Calculated properties

tetragonal GaTiTaO₆ (P4₂nm) | HSE06 | calculated band gap: 3.6 eV
monoclinic Ca₃HgTi₈F₄₀ (Cm) | PBE0 | calculated band gap: 7.2 eV
rhombohedral ScSbS₃ (R-3m) | HSE06 | calculated band gap: 1.6 eV
rhombohedral Sr₂₄V₁₅O₆₀(PO₄) (R3m) | HSE06 | calculated band gap: 5.3 eV
tetragonal Be₈GaSn₇As₁₆ (I-4) | r2SCANh | calculated band gap: 0.0 eV
orthorhombic SrPbO₃ | HSE06 | calculated band gap: 1.4 eV; vs observed: band gap = 1.76 eV (optical)
triclinic K₂PbO₂ (P-1) | G0W0 with spin-orbit coupling | calculated band gap: 3.5 eV
monoclinic Sr₇MnRh₈Te₈O₄₈ (C2) | HSE06 | calculated band gap: 1.8 eV
orthorhombic CsLaCdS₃ (Cmcm) | r2SCAN+rVV10 | calculated band gap: 3.1 eV
M'-LuTaO₄ (P2/c) | HSE06 | calculated band gap: 5.8 eV
Ba2YCoO5 (P21/c) | HSE06 | calculated band gap: 3.3 eV
hexagonal CaGaGe (P6₃/mmc) | r2SCAN+rVV10 | calculated band gap: 0.0 eV
ilmenite-type MgGeO₃ | PBE0 | calculated band gap: 6.7 eV; vs observed: MgGeO3 (Pbca): optical gap = 5.68 eV (polycrystal, 295 K, diffuse reflectance)
triclinic Sc₇MoB₂₄O₄₈ (P1) | HSE06 | calculated band gap: 4.1 eV
Ag8Cu8Zn8Sn7WSe32 (I-4) | HSE06 | calculated band gap: 0.6 eV
monoclinic AgBi₅Nb₄O₁₈ (Cm) | DD-r2SCANH with spin-orbit coupling | calculated band gap: 3.7 eV
tetragonal ZrOS (P4/nmm), start: r²SCAN | GW (G₀W₀@r2SCAN) | calculated band gap: 1.9 eV
rhombohedral CdZnTeSe (R3m) | HSE06 | calculated band gap: 0.8 eV
realgar (As₄S₄) | G0W0 with spin-orbit coupling | calculated band gap: 3.0 eV; vs observed: band gap = 2.4 eV (single crystal, photoconductivity threshold)
tetragonal SrCuGe₃ (I4mm) | r2SCAN+rVV10 | calculated band gap: 0.0 eV
CuAlP2S6 (P21/c) | HSE06 | calculated band gap: 3.3 eV
orthorhombic LiMg₃Zn (Cmcm) | r²SCAN | calculated band gap: 0.0 eV
LaFe3(BO3)4 (R32) | HSE06 | calculated band gap: 3.7 eV
tetragonal Hg₁₇Be₁₅Te₃₂ (I-4), spin-restricted | HSEsol | calculated band gap: 1.8 eV
Ta3Cr8Al (P3m1) | r²SCAN | calculated band gap: 0.0 eV
rhombohedral Ba₃NiO₄ (R-3c) | HSE06 | calculated band gap: 3.5 eV
Ti2C (Fd-3m) | r²SCAN | calculated band gap: 0.0 eV
orthorhombic BaSm₂Se₄ (Pnma) | r2SCAN+rVV10 (remark: 4f levels left out) | calculated band gap: 1.6 eV
orthorhombic MnSeO₃ (Pnma) | HSE06 | calculated band gap: 4.5 eV
tetragonal Ag₈In (I4/mmm) | r²SCAN | calculated band gap: 0.0 eV
Mg2CdZnO4 (I-42m) | HSE06 | calculated band gap: 3.0 eV
orthorhombic Y2TiO5 (Pnma) | an optimally tuned hybrid with spin-orbit coupling | calculated band gap: 6.0 eV